Computed values

We ran rSCAN on ZrSi5C5Sn (space group P3m1) (remark: doubtful: it includes the strain energy of another functional's geometry) and found that its formation energy is 0.09 eV per atom.

When ZrTi2Ta2N5 (space group R3m) is calculated with WC (remark: doubtful: it includes the strain energy of another functional's geometry), the formation energy is -1.58 eV per atom.

We ran PBE+U on SrMnV2O8 (space group P21/m) and found that its lattice parameter along the a axis is 7.435 Å, its b is 5.492 Å, its lattice parameter c is 8.735 Å and its ∠(a, c) of the conventional cell is 104.4 deg.

We ran PBE on Nb3AsP2 (space group Imm2) and found that its distance from niobium to the furthest atom in its first coordination sphere is 2.628 Å.

We ran GFN1-xTB (tight binding) on SnGe9 (space group Imm2) (-0.8% uniaxial strain along [001]) and found that its mean density of states in a window of roughly ±0.2 eV centred on EF is 0.030 states/eV per atom, its energy relative to the unstrained structure is 0.352 meV per atom and its applied uniaxial stress (σ > 0 for tension) is -0.495 GPa.

When CdZnTe2 (space group Cm) (+3% (001) biaxial strain) is calculated with MACE-MPA-0+D3(BJ) (machine-learned potential), the energy relative to the unstrained structure is 9.684 meV per atom and the avg. in-plane stress (+ = tension) is 1.589 GPa.

We ran r2SCAN on NbWO5 (space group Pmmm) and found that its mean density of states in a window of roughly ±0.4 eV centred on EF is 0.299 states/eV per atom.

We ran PBEsol on BaSrP4O12 (space group P2/m) (+1.5% shear, axes [100] and [010]) and found that its nearest-neighbor distance averaged over all atoms is 1.809 Å, its minimum distance from Sr to its nearest neighbors is 2.527 Å and its distance from strontium to the furthest atom in its first coordination sphere is 2.556 Å.

When TiNbNi4 (space group F-43m) is calculated with PBEsol, the formation energy is -0.28 eV per atom.

When InB2N2P (space group P3m1) is calculated with PBE0, the calculated minimum direct band gap is 1.957 eV.

When B1 lead sulphide (at 2 gigapascals) is calculated with PBEsol, the volume is 24.8 Å3/atom. Experimentally, PbS (Fm-3m) at ambient pressure has a volume of 25.86 Å³/atom (120 K, diffraction).

When 6H-carborundum (space group P6_3mc) (+2% (0001) biaxial strain) is calculated with GFN1-xTB (tight binding), the hole effective mass mh* harmonically averaged over directions is 0.739 m_e, the energy relative to the unstrained structure is 13.35 meV per atom and the avg. in-plane stress (+ = tension) is 9.167 GPa. Experimentally, SiC (6H, P63mc) has a hole mass of 1 m_e (p-type, Hall measurements).

We ran PET-MAD-S 1.6 (machine-learned potential) on HgSiBi2 (space group P3m1) and found that its volume is 34.9 Å3/atom.

When γ-TaNO (uniaxial strain ε = -1.5% along [010]) is calculated with PBEsol, the hole effective mass mh* harmonically averaged over directions is 1.037 m_e, the energy relative to the unstrained structure is 2.971 meV per atom and the applied uniaxial stress (σ > 0 for tension) is -4.502 GPa.

We ran PET-OMat-S (machine-learned potential) on TiTaRuCo (space group P4mm) and found that its second-order elastic constant C44 is 78.41 GPa, its polycrystalline Poisson's ratio ν (Hill average) is 0.335, its longitudinal acoustic velocity (polycrystalline average) is 5.221 km/s, its shear sound speed (polycrystalline) is 2.600 km/s and its ΘD (elastic) is 354.9 K.

We ran PBE on GaIn2Sb3 (space group P3m1) and found that its calculated density is 5.403 g cm⁻³, its nearest-neighbor distance averaged over all atoms is 2.775 Å, its lattice parameter along the a axis is 4.584 Å, its lattice parameter c is 11.23 Å and its mean bond length between the In site and its 4 nearest neighbours is 2.838 Å.